compound & symmetry & system & functional & remark & result & expt. \\
\hline
ordered Ba$_{0.25}$Sr$_{0.75}$F$_2$ & Pm$\bar{3}$m, No. 221 & - & PBEsol & - & longitudinal wave speed c$_L$ in a polycrystal 4.973 km/s; transverse wave speed c$_T$ in a polycrystalline solid 2.641 km/s; Debye temperature derived from elastic moduli 343.2 K & - \\
hexagonal zinc monoselenide & - & 1 GPa & Stillinger-Weber (force field) & - & atomic volume 22.4 Å^3/atom & ZnSe (P63mc) at ambient pressure: volume = 22.39 Å³/atom (diffraction) \\
NbWAl6 & Cmmm & - & r²SCAN & - & density of states within about 0.2 eV of the Fermi energy 0.332 states/eV per atom; G$_{VRH}$ 102.8 GPa; Hill-averaged Young's modulus 250.4 GPa; Poisson's ratio (Voigt–Reuss–Hill average) 0.218; longitudinal wave speed c$_L$ in a polycrystal 6.916 km/s; transverse wave speed c$_T$ in a polycrystalline solid 4.154 km/s & - \\
NaCl-type zinc monosulfide & - & - & LDA & - & average electron speed at the Fermi level 4.247 10⁵ m/s; E − E$_{ZB}$ 272.3 meV/atom & - \\
BeZnS$_2$ & P$\bar{4}$m2, No. 115 & uniaxial strain ε = +1% along [100] & GW (G₀W₀@PBE) & - & calculated minimum direct band gap 4.359 eV & - \\
Ba & Fm-3m & - & r²SCAN & - & atomic volume 66.8 Å^3/atom & Ba (Im-3m): volume = 63.44 Å³/atom (300 K, diffraction) \\
LaRuSi$_3$ & I4mm, No. 107 & - & PBEsol & - & ab-plane electron-phonon resistivity at 300 K 27.58 micro-ohm cm; c-axis resistivity due to electron-phonon scattering at 300 K 17.75 micro-ohm cm; electronic mean free path at T = 300 K 7.846 nm & - \\
ordered Mg$_{0.5}$Zn$_{0.5}$O & P$\bar{4}$m2, No. 115 & +0.8% biaxial strain parallel to (100) & PBE & - & m$_h$* (harmonic average over directions) 0.800 m0; strain energy per atom 0.928 meV/atom; ⟨σ$_∥$⟩ (tension positive) 1.705 GPa & - \\
CdZnO2 & P-4m2 & - & PET-OMAD-S (machine-learned potential) & - & C$_{44}$ 32.88 GPa; Poisson's ratio (Voigt–Reuss–Hill average) 0.406; longitudinal wave speed c$_L$ in a polycrystal 4.946 km/s; transverse wave speed c$_T$ in a polycrystalline solid 1.965 km/s; Debye temperature derived from elastic moduli 276.3 K & - \\
ordered Ge$_{0.25}$Si$_{0.75}$ & Fmm2, No. 42 & uniaxial strain ε = +1% along [100] & r²SCAN & - & strain energy per atom 1.126 meV/atom; uniaxial tensile stress (negative in compression) 1.689 GPa & - \\
TaSiC2 & P-6m2 & - & r²SCAN & doubtful & average electron speed at the Fermi level 5.597 10⁵ m/s & - \\
fluorite-type PtGa$_2$ & Fm$\bar{3}$m, No. 225 & shear strain of +3.38% between the [110] and [001] directions & PBEsol & without LO-TO splitting & maximum zone-center phonon frequency (no LO-TO splitting) 171 cm⁻¹ & - \\
MgHg2S3 & I-4m2 & - & PBEsol & - & B$_0$ 59 GPa & - \\
ordered Na$_{0.25}$Li$_{0.75}$Br & Pm$\bar{3}$m, No. 221 & - & r²SCANh & - & calculated band-gap energy 6.27 eV & - \\
zinc telluride (ZnTe) & - & 1 GPa & LAK & - & m$_h$* (harmonic average over directions) 0.237 m0 & ZnTe (F-43m) at ambient pressure: hole mass = 0.6 m_e (300 K) \\
4H-Ag & P63/mmc & - & PBEsol & - & Debye temperature derived from elastic moduli 238.3 K & Ag (phase not stated): Debye temperature = 220 K (100 to 300 K, calorimetric, chosen to fit specific heat at 100-300 K) \\
antifluorite dirubidium selenide & Fm$\bar{3}$m, No. 225 & - & WC & - & calculated band-gap energy 1.91 eV & - \\
ordered In$_{0.5}$Al$_{0.5}$N & R3m, No. 160 & +1.6% biaxial strain parallel to (0001) & PBEsol & - & m$_h$* (harmonic average over directions) 0.319 m0; strain energy per atom 6.616 meV/atom; ⟨σ$_∥$⟩ (tension positive) 5.100 GPa & - \\
B$_2$AsN & P$\bar{4}$m2, No. 115 & - & PET-OMat-S (machine-learned potential) & - & ΔH$_f$ 0.10 eV per atom & - \\
AlB2-type zirconium boride & - & - & PBEsol & - & bulk resistivity at room temperature 4.8 micro-ohm cm & resistivity = 9.2 μΩ cm (298 K) \\
Hf$_2$ZrC$_3$ & P$\bar{3}$m1, No. 164 & - & PBEsol & - & density of states within about 0.2 eV of the Fermi energy 0.144 states/eV per atom; orientationally averaged unscreened plasma frequency 3.397 eV; ω$_p$ (basal plane) 3.386 eV; ħω_p,c 3.420 eV; (ρλ)_avg over directions 28.70 10⁻¹⁶ Ω m²; in-plane ρ$_0$ × λ (⊥ c) 28.89 10⁻¹⁶ Ω m² & - \\
rock-salt LiCl & Fm-3m & - & PBEsol & - & Poisson's ratio (Voigt–Reuss–Hill average) 0.224; longitudinal wave speed c$_L$ in a polycrystal 5.564 km/s; transverse wave speed c$_T$ in a polycrystalline solid 3.317 km/s; Debye temperature derived from elastic moduli 432.0 K & Poisson's ratio = 0.245 (298 K), longitudinal speed of sound = 5.17 km/s (rock salt, 300 K, Hill average of measured single-crystal constants, ultrasonic pulse), transverse speed of sound = 3.052 km/s (rock salt, 295 K, Hill average of measured single-crystal constants, ultrasonic pulse), Debye temperature = 422 K (calorimetric, limit T to 0 K) \\
zinc-blende boron monophosphide & F$\bar{4}$3m, No. 216 & - & GLLB-SC & - & calculated band-gap energy 1.82 eV & band gap = 2.0 eV (300 K) \\
B2 CaPd & - & - & PET-MAD-S 1.6 (machine-learned potential) & - & G$_{VRH}$ 23.87 GPa; Hill-averaged Young's modulus 63.57 GPa; C$_{11}$ 91.83 GPa; C$_{12}$ 48.60 GPa; C$_{44}$ 25.50 GPa; Poisson's ratio (Voigt–Reuss–Hill average) 0.332 & - \\